DFT results

| compound | symmetry | case | functional | mean atomic volume [Å3/atom] | observed |
|---|---|---|---|---|---|
| bcc Fe | Im3̄m | -1% biaxial strain in the (001) plane | DFT-PBE | 11.2 | unstrained Fe (Im-3m): volume = 11.76 Å³/atom (298 K, diffraction) |
| Pb₂HfSnO₆ | P4/mmm | - | DFT-PBE | 14.4 | - |
| In₅Te₃S₂ | I4/mmm | - | PET-OMAD-S (machine-learned potential) | 26.3 | - |
| YHF | F-43m | at 8 GPa | DFT-r2SCAN | 12.2 | - |